Na3GeTe3 in P21/c, No. 14 / DFT (r2SCAN) / magnetic moment per atom: 0.00 μB per atom
NiGeF6 in R-3, No. 148 / Boltzmann equation in r2SCAN / relative coherence contribution to the lattice thermal conductivity at 300 K (BTE, r2SCAN): 3.29 % / mean relative phonon linewidth at 300 K (BTE, r2SCAN): 2.00 %
AlInMgS4 in I-4, No. 82 / r2SCAN+rVV10 / volume: 23.6 Å³/atom
SbTeI in C2/m, No. 12 / r2SCAN+rVV10 / calculated bandgap: 0.92 eV [lab value: SbTeI (phase not stated): optical gap 1.25 eV (along c, light polarised E parallel to c)]
TiO2-II in Pbcn / hybrid DFT (HSE06) / calculated bandgap: 4.19 eV [lab value: TiO2 (Pbcn): band gap 3.18 eV (powder, nanostructure, valence-loss EELS and UV-VIS diffuse reflectance)]
gamma-Y2Si2O7 in P21/c / DFT (r2SCAN) / magnetic moment per atom: 0.00 μB per atom
TlTi2C MAX phase / DFT (r2SCAN) / ΔH_f: -0.68 eV per atom
ThMn6Ga2Sn4 in P6/mmm, (10-11) surface / DFT (r2SCAN) / surface energy: 1.08 J m-2